DFT results

r2SCANh predicts that LiGaS2 in Pna21 (single point on the r2SCAN geometry) has a calculated Eg (direct) of 4.29 eV. In the lab, it shows an optical gap of 4.02 eV (at 80 K, from a Tauc plot of absorption, on a single crystal).
BEEF-vdW predicts that monoclinic NiP2 has a calculated Eg (direct) of 0.51 eV. As measured, NiP2 (C2/c) has a band gap of 0.5 eV (monoclinic, polycrystal, thermal gap extrapolated to 0 K, resistivity vs temperature).
DD-r2SCANH gives cubic Sc2O3 (single point on the r2SCAN geometry) a calculated Eg (direct) of 6.69 eV. In experiments on Sc2O3 (Ia-3), the band gap is 6.0 eV (approximate).
r2SCAN0 predicts that rhombohedral perovskite CsGeCl3 (based on the r²SCAN-rVV10 crystal structure) has a calculated Eg (direct) of 3.28 eV.
HISS gives vacancy-ordered double perovskite Cs2TeI6 (based on the r²SCAN-rVV10 crystal structure) a calculated Eg (direct) of 2.26 eV.
BEEF-vdW predicts that spinel Sn3N4 in Fd-3m has a calculated Eg (direct) of 0.15 eV. Measurements on it find a band gap of 1.6 eV (γ, spinel, direct, approximate).
B3LYP predicts that Tl3VS4 in I-43m has a calculated Eg (direct) of 3.31 eV. In experiments on it, the band gap is 1.76 eV (cubic, photoconductivity).
mTASK predicts that rutile MnF2 (geometry optimized at the r²SCAN+U level) has a calculated Eg (direct) of 6.22 eV. In the lab, it shows a band gap of 9.0 eV (rutile).